Crystal & Symmetry & System & Method & Remark & Result & experimental value \\
\hline
tetragonal AlGa$_{2}$As$_{3}$ & I-4m2, #119 & neutral aluminum antisite on the gallium site, 54-atom supercell, referenced to the pure elements & RPBE & doubtful: it includes the strain energy of another functional's geometry & defect formation energy -0.3 eV & - \\
rocksalt sodium bromide & Fm-3m, #225 & - & HSE06@PBE & - & calculated widest gap near the Fermi level 5.312 eV; calculated gap between filled and empty levels 5.312 eV & band gap 7.5 eV (rock-salt, approximate) \\
GeSiO4 & Cmmm & under +1% of biaxial strain in the (001) plane ({001} on the underlying tetragonal axes) & DFT (r2SCAN) & - & calculated widest gap near the Fermi level 3.678 eV; calculated gap between filled and empty levels 3.678 eV & - \\
WMoRu6 & P-6m2 & neutral Ru vacancy (site 1 of 2), 24-atom cell, from the pure elements & MACE-MPA-0 (machine-learned potential) & - & defect formation energy 2.8 eV & - \\
WMoO6 & Pm & - & vdW-DF-C09 & doubtful & hole mass (harmonic mean over directions) 1.695 m_e & - \\
rhombohedral bismuth ferrite & R3c, #161 & - & DFT (PBE) & - & lattice constant a 5.621 Å; lattice constant c 14.04 Å & a = 5.579, c = 13.869 Å (298 K, diffraction) \\
trigonal GaAlNAs & P3m1, #156 & antimony atom occupying an arsenic lattice site, 1 out of 9 & DFT (PBEsol) & - & lattice constant a 3.580 Å; lattice constant c 6.037 Å; mean distance from the doped site to its 4 nearest neighbours 2.541 Å; change in volume per atom 1.609 % & - \\
cubic Zn$_{4}$TeSe$_{3}$ & P-43m, #215 & neutral selenium antisite on the tellurium site, 32-atom supercell, referenced to the pure elements & DFT (r2SCAN) & - & defect formation energy -0.7 eV & - \\
monoclinic Ga$_{3}$AlAs$_{4}$ & Cm, #8 & - & HSE06@PBE & - & calculated band gap 1.1 eV & Ga0.75Al0.25As (alloy, F-43m): band gap 1.81 eV (film, 300 K, direct, reflectivity) \\
rhombohedral copper aluminum ditelluride (CuAlTe$_{2}$) & R-3m, #166 & (11-20) slab, 8.0 Å thin film & DFT (PBE) & - & mean distance to the nearest neighbour 2.483 Å; distance between the film's outermost nuclei 10.76 Å; shortest distance between two atoms 2.425 Å & - \\
Rh$_{2}$Al$_{9}$ & - & thin (001)-oriented layer, about 9 Å thick, with ruthenium in place of the outermost aluminum & DFT (PBEsol) & - & mean distance to the nearest neighbour 2.414 Å; height between the outermost atoms 7.249 Å; distance from a replaced site to the nearest atom of the rest of the film 2.346 Å & - \\
silica (SiO$_{2}$) & - & thin (0001)-oriented layer, about 9 Å thick, with selenium in place of the outermost oxygen & DFT (PBE) & - & electron affinity 4.0 eV & - \\
rhombohedral NbSiC$_{2}$ & R3m, #160 & - & PET-MAD-S 1.6 (machine-learned potential) & without LO-TO splitting & top optical phonon 770 cm-1 & - \\
RuAl2 & I4/mmm & neutral Ru vacancy, 27-atom cell, Al-rich & optB88-vdW & - & defect formation energy 0.7 eV & - \\
trigonal WSSe & P-3m1, #164 & two-dimensional (2D) nanosheet, 2-layer & PBE+D3(BJ) & doubtful & ionization energy 4.3 eV & - \\
hexagonal CaReH$_{9}$ & P6$_{3}$/mmc, #194 & - & DFT (PBE) & - & mean electronic relative permittivity 4.319 & - \\
zinc-blende ScN & F-43m & neutral Li interstitial, 32-atom cell & DFT (PBE) & - & largest spin moment on one atom 0.042 μB & - \\
monoclinic arsenic triselenide (As$_{2}$Se$_{3}$) & P2$_{1}$/c, #14 & two-dimensional (2D) nanosheet, 2-layer & HSE06@PBE & - & electron affinity 3.7 eV & - \\
triclinic SnGe$_{2}$S$_{4}$O$_{2}$ & P1, #1 & - & DFT (r2SCAN) & - & mean distance from S to its 2 nearest neighbours 2.289 Å & - \\
tetragonal Ba$_{2}$IrO$_{4}$ & I4/mmm, #139 & - & DFT (r2SCAN) & - & density of states within about 0.4 eV of the Fermi level 0.429 states/eV per atom & - \\
tetragonal Ru$_{2}$GeSi (110) & P4/mmm, #123 & 6.3 Å thin film & WC & doubtful: it includes the strain energy of another functional's geometry & surface energy 1.7 J/m2 & - \\
monoclinic Hf$_{2}$SSe$_{3}$ & Pm, #6 & antimony atom occupying a selenium lattice site (site 1 of 3), 1 out of 12 & r2SCAN+D3(BJ) & - & lattice constant a 6.124 Å; lattice constant b 3.715 Å; lattice constant c 6.437 Å; mean distance from the doped site to its 3 nearest neighbours 2.883 Å; change in volume per atom -0.031 % & - \\
monoclinic Hf$_{3}$Zr$_{3}$C$_{2}$N$_{4}$ & Pm, #6 & - & DFT (PBEsol) & - & volume 12 Å³/atom & - \\
tetragonal TaPb$_{2}$SiGe$_{4}$ & P-42m, #111 & - & DFT (PBEsol) & - & energy of formation 0.5 eV/atom & - \\
WMoS$_{4}$ & - & two-dimensional (2D) nanosheet & PBE0 & - & ionization energy 6.7 eV & - \\
GaAlP2 & R3m & - & DFT (PBE) & - & static permittivity 12 & - \\
hexagonal InGa$_{2}$N$_{3}$ & P6$_{3}$mc, #186 & neutral vacancy on the indium sublattice, 36-atom supercell, referenced to the pure elements & DFT (PBEsol) & doubtful: it includes the strain energy of another functional's geometry & defect formation energy 5.9 eV & - \\
orthorhombic Ta$_{3}$WMo$_{2}$ (010) & Amm2, #38 & 8.0 Å thin film & DFT (PBEsol) & - & calculated band gap 0.0 eV & - \\
orthorhombic PtPdSi$_{2}$ (010) & Pmc2$_{1}$, #26 & 12.0 Å thin film & DFT (PBEsol) & - & density of states within about 0.2 eV of the Fermi level 0.454 states/eV per atom & - \\
monoclinic ZrTiSi$_{4}$ (010) & P2$_{1}$/m, #11 & 5.4 Å thin film & optB88-vdW & - & density of states within about 0.2 eV of the Fermi level 0.538 states/eV per atom & - \\
wurtzite GaP & P63mc & (11-20) surface, 7.8 Å film & HSE06@PBE & - & calculated smallest direct gap 2.658 eV & GaP (P63mc): band gap 2.19 eV (nanostructure, film, 10 K, photoluminescence excitation) \\
monoclinic WMoTe$_{4}$ & C2/m, #12 & two-dimensional (2D) nanosheet, 2-layer & rev-vdW-DF2 & - & mean distance to the nearest neighbour 2.731 Å; height between the outermost atoms 10.67 Å; mean spacing of the layers 7.034 Å & - \\